Task: estimate the r²SCAN result for triclinic La3 O14 Si4 Y1 [P1].
Answer: volume 14.3 Å³ per atom

Q: What does r²SCAN give for monoclinic C3 N7 Sc5 Th2 Zr3 [Cm]?
A: The volume is 13.4 Å³ per atom.

Q: What does B3LYP give for rhombohedral Mg2 O8 Pt3 [R-3m]?
A: The volume is 12.0 Å³ per atom.

Task: estimate the r²SCAN+rVV10 result for monoclinic F8 Ge2 Ti1 [P2$_1$/c].
Answer: volume 13.3 Å³ per atom

Task: estimate the r²SCAN+rVV10 result for cubic Ga1 Se4 Te4 V4 [F-43m].
Answer: volume 23.4 Å³ per atom

Task: estimate the r²SCAN+rVV10 result for tetragonal Ca4 Mg5 O4 Rh2 [I4/mmm].
Answer: volume 15.6 Å³ per atom

Q: What does r²SCAN give for pyrochlore Hg$_2$Ta$_2$O$_7$?
A: The volume is 13.1 Å³ per atom.

Task: estimate the r²SCAN result for cubic Al1 Sb1 [F-43m].
Answer: volume 29.5 Å³ per atom
In experiments on it, the volume is 28.86 Å³/atom (diffraction).

Task: estimate the r²SCAN result for vasilite (Pd$_{16}$S$_7$).
Answer: volume 15.8 Å³ per atom
As measured, it has a volume of 15.48 Å³/atom (diffraction).

Task: estimate the r²SCAN+U result for hexagonal Mn5 O8 [P6$_3$mc].
Answer: volume 10.8 Å³ per atom
As measured, Mn5 O8 (C2/m) has a volume of 10.42 Å³/atom (diffraction).

Task: estimate the r²SCAN result for cubic Al32 Au15 Ir1 [Im-3m].
Answer: volume 18.0 Å³ per atom

Q: What does HSE06+D3 give for monoclinic Bi1 La1 O4 [P2/c]?
A: The volume is 14.3 Å³ per atom.

Task: estimate the r²SCAN result for triclinic Ba4 Mg3 Na8 O32 P8 Zn1 [P-1].
Answer: volume 12.1 Å³ per atom

Task: estimate the r²SCAN result for monoclinic Ge2 Pt1 [P2$_1$/c].
Answer: volume 18.1 Å³ per atom
Measurements on Ge2 Pt1 (Pnnm) find a volume of 17.39 Å³/atom (diffraction).

Task: estimate the r²SCAN+U result for alpha-CoV2O6 [C2/m].
Answer: volume 11.2 Å³ per atom
Measurements on CoV2O6 (C2) find a volume of 11.12 Å³/atom (diffraction).

Q: What does r²SCAN give for farringtonite Mg3(PO4)2 [P21/c]?
A: The volume is 12.2 Å³ per atom.
In the lab, it shows a volume of 12.18 Å³/atom (diffraction).

Task: estimate the r²SCAN+rVV10 result for trigonal Bi2 Te1 [P-3m1].
Answer: volume 35.0 Å³ per atom

Task: estimate the r²SCAN result for tetragonal Al2 Ru3 [I4/mmm].
Answer: volume 13.3 Å³ per atom

Q: What does r²SCAN+rVV10 give for RhGeRuTe3 [P21]?
A: The volume is 21.1 Å³ per atom.

Task: estimate the r²SCAN result for triclinic Mg1 Mo3 Se4 [P-1].
Answer: volume 20.9 Å³ per atom

Task: estimate the r²SCAN result for tetragonal Co4 Sn6 Tm1 [I-42m].
Answer: volume 18.6 Å³ per atom

Task: estimate the r²SCAN result for trigonal Al2 Ca1 La2 O9 Ti1 [P3c1].
Answer: volume 11.1 Å³ per atom

Q: What does r²SCAN give for rhombohedral C2 Ce1 Zr1 [R-3m]?
A: The volume is 15.2 Å³ per atom.

Task: estimate the r²SCAN result for orthorhombic Al1 O4 P1 [Cmcm].
Answer: volume 9.7 Å³ per atom
In the lab, Al1 O4 P1 (P3121) shows a volume of 12.89 Å³/atom (diffraction).